DFT results

MgAl2Te4 (space group Ama2) by r²SCAN => transverse speed of sound in a polycrystal 1.950 km/s, elastic Debye temperature 201.6 K
SrBaH2Br4 (space group P1, No. 1), ordered, space group P1, 67% unlike pairs by PET-OMat-S (machine-learned potential) => transverse speed of sound in a polycrystal 1.389 km/s, elastic Debye temperature 149.6 K
ZnCa3O (space group Pm-3m, No. 221) by optB86b-vdW (remark: doubtful) => transverse speed of sound in a polycrystal 3.443 km/s, elastic Debye temperature 405.3 K
Ga2BaSe2Te2 (space group Cccm, No. 66) by r²SCAN => transverse speed of sound in a polycrystal 1.748 km/s, elastic Debye temperature 180.2 K
CoIrFe4Si2 (space group P-4m2, No. 115) by r²SCAN => transverse speed of sound in a polycrystal 3.103 km/s, elastic Debye temperature 458.4 K
InRh2Pu2 (space group P4/mbm, No. 127) by GGA-PBEsol => transverse speed of sound in a polycrystal 1.494 km/s, elastic Debye temperature 184.6 K
CaSrBa2Se3S (space group C2/m, No. 12), ordered, space group C2/m, 50% unlike pairs by SevenNet-l3i5 (machine-learned potential) => transverse speed of sound in a polycrystal 2.155 km/s, elastic Debye temperature 224.9 K
SnCd2GeAs4 (space group Aem2, No. 39) by PET-OMat-S (machine-learned potential) => transverse speed of sound in a polycrystal 2.041 km/s, elastic Debye temperature 222.8 K
GaZnU (space group P6_3/mmc, No. 194) by GGA-PBEsol => transverse speed of sound in a polycrystal 2.394 km/s, elastic Debye temperature 303.8 K
MgTiO3 (space group Cmcm), on the lattice of MgSiO3 by r²SCAN => transverse speed of sound in a polycrystal 5.371 km/s, elastic Debye temperature 893.2 K; vs measured: unstrained MgTiO3 (R-3): Debye temperature 687 K (from elastic constants, from the density and sound velocities measured by Liebermann); unstrained MgTiO3 (ilmenite structure, R-3): transverse speed of sound 4.49 km/s (polycrystal)
GaPdNb6 (space group P3, No. 143) by MACE-MPA-0 (machine-learned potential) => transverse speed of sound in a polycrystal 2.733 km/s, elastic Debye temperature 350.3 K
In6N3PAs2 (space group P3m1, No. 156), ordered, space group P3m1, 17% unlike pairs by PET-MAD-S 1.6 (machine-learned potential) => transverse speed of sound in a polycrystal 2.359 km/s, elastic Debye temperature 285.4 K
CrMo6Ta (space group Cm, No. 8) by MACE-MPA-0 (machine-learned potential) => transverse speed of sound in a polycrystal 3.096 km/s, elastic Debye temperature 414.4 K
SnIn2GeTe4 (space group P-1, No. 2), chemically ordered, P-1 by MACE-MPA-0 (machine-learned potential) => transverse speed of sound in a polycrystal 1.658 km/s, elastic Debye temperature 176.8 K
Sr10N4SeS3 (space group P1, No. 1) by GGA-PBEsol => transverse speed of sound in a polycrystal 2.463 km/s, elastic Debye temperature 281.0 K
Au2AgPd4 (space group C2, No. 5), chemically ordered, C2 by EAM (force field) => transverse speed of sound in a polycrystal 1.667 km/s, elastic Debye temperature 224.6 K
Ni4Pd3 (space group I4/mmm) by r²SCAN => transverse speed of sound in a polycrystal 2.656 km/s, elastic Debye temperature 381.8 K
Fe5Ge (space group P4/mmm, No. 123) by r²SCAN => transverse speed of sound in a polycrystal 2.782 km/s, elastic Debye temperature 403.8 K
Zn6AgSc (space group Amm2, No. 38) by PET-OMat-S (machine-learned potential) => transverse speed of sound in a polycrystal 1.458 km/s, elastic Debye temperature 193.9 K
Co4V3TaGe4 (space group P-1, No. 2) by MACE-MPA-0 (machine-learned potential) => transverse speed of sound in a polycrystal 2.812 km/s, elastic Debye temperature 397.0 K
K2MgZrSe3S (space group P1) by PET-OMat-S (machine-learned potential) => transverse speed of sound in a polycrystal 2.490 km/s, elastic Debye temperature 277.9 K
Mn3Nb2Ta (space group I4/mmm, No. 139), ordered, space group I4/mmm, 67% unlike pairs by MACE-MPA-0 (machine-learned potential) => transverse speed of sound in a polycrystal 3.051 km/s, elastic Debye temperature 418.7 K
Zn3Ga2RuLa3 (space group P-62m, No. 189) by r²SCAN (remark: doubtful) => transverse speed of sound in a polycrystal 1.970 km/s
PtRuBaO6 (space group P-31m, No. 162) by SevenNet-l3i5 (machine-learned potential) => transverse speed of sound in a polycrystal 2.168 km/s, elastic Debye temperature 291.1 K
RbKS (space group Pnma) by r²SCAN => transverse speed of sound in a polycrystal 1.942 km/s, elastic Debye temperature 202.0 K
Co6TiTaSc4 (space group I4/mmm, No. 139) by GGA-PBEsol => transverse speed of sound in a polycrystal 2.824 km/s, elastic Debye temperature 388.0 K
Ti2CrCoPt2Al2 (space group F222) by PET-OMat-S (machine-learned potential) => transverse speed of sound in a polycrystal 2.673 km/s, elastic Debye temperature 368.7 K
AlZnAg2Te4 (space group Ama2, No. 40) by PET-OMat-S (machine-learned potential) => transverse speed of sound in a polycrystal 1.373 km/s, elastic Debye temperature 146.7 K
Cu7Fe (space group I4/mmm, No. 139) by GGA-PBEsol => transverse speed of sound in a polycrystal 2.572 km/s, elastic Debye temperature 382.2 K
Fe4Ga3Ge (space group P4/mmm) by GGA-PBEsol => transverse speed of sound in a polycrystal 3.219 km/s, elastic Debye temperature 473.0 K
CuNiPdSb (space group Pmmm, No. 47) by HSE => transverse speed of sound in a polycrystal 2.043 km/s, elastic Debye temperature 281.4 K
Sr4Pd2Au (space group R3m), R3m order with 75% unlike pairs by PET-OMat-S (machine-learned potential) => transverse speed of sound in a polycrystal 1.548 km/s, elastic Debye temperature 163.9 K